Calculated properties

DFT (PBEsol) predicts that Ni3AgSn2Sb (space group Cm) (at 8 GPa) has a density of states N(E) averaged over approximately E_F ± 0.2 eV of 0.425 states/eV per atom.

DFT (PBEsol) predicts that GdCuF6 (space group R-3m) (at the lattice parameters of LaCuF6) has a ⟨d_NN⟩ of 1.986 angstrom and a mean Gd-site bond distance (CN = 12) of 2.582 angstrom.

SOGGA predicts that Al5N3As2 (space group Cm) has a formation energy from the elements of -0.7 eV/atom.

HSE06+D3 gives C6H12N2PdS4 (space group P-1) a calculated electronic band gap of 3.4 eV.

PBEsol+DMFT predicts that Ba3Fe2GeO9 (space group P-3m1) (at the lattice parameters of Ba3Fe2SnO9) has a calculated electronic band gap of 0.0 eV.

As measured, CBr2Se4 (Pna21) at ambient pressure has a volume of 26.82 Å³/atom (diffraction). MACE-MPA-0+D3(BJ) (machine-learned potential) predicts that CBr2Se4 (space group Pna21) (at 0.5 GPa) (remark: doubtful: it relaxed to a cell whose proportions differ from the given one's by over 8%) has a volume of 28 Å3/atom.

PBEsol+D4 gives C2H2N2O (space group Pnma) (at 1 GPa) a volume of 10 Å3/atom.

DFT (LDA) predicts that TaMnNi5Rh (space group Pmmm) (+1.6% [010] uniaxial strain, lateral dimensions fixed) has a net magnetization of 0.5 μB/atom.

DFT (r2SCAN) predicts that MnPt4Cd3 (space group Pmmm) has a volume of 17 Å3/atom.

DFT (PBEsol) predicts that SnSi3C2Ge2 (space group Cm) has a volume of 16 Å3/atom.

hybrid DFT (HSE06) predicts that Ba3Sr2PbO6 (space group C2) has a mean Pb-site bond distance (CN = 6) of 2.722 angstrom.

HISS gives CoPt2Ni8 (space group C2/m) ((010) plane strained biaxially by -1%) a calculated electronic band gap of 0.0 eV.

DFT (r2SCAN) predicts that HfPtCuIn (space group P4/nmm) has a density of states N(E) averaged over approximately E_F ± 0.4 eV of 0.294 states/eV per atom.

DFT (LDA) gives rutile-type silica a structural energy difference relative to the C2/m form of -58.92 meV atom⁻¹.

DFT (PBEsol) gives LuCu4 (space group I4/m) a volume of 14 Å3/atom.

DFT (PBEsol) gives WAlS4 (space group C2/m) a volume of 18 Å3/atom.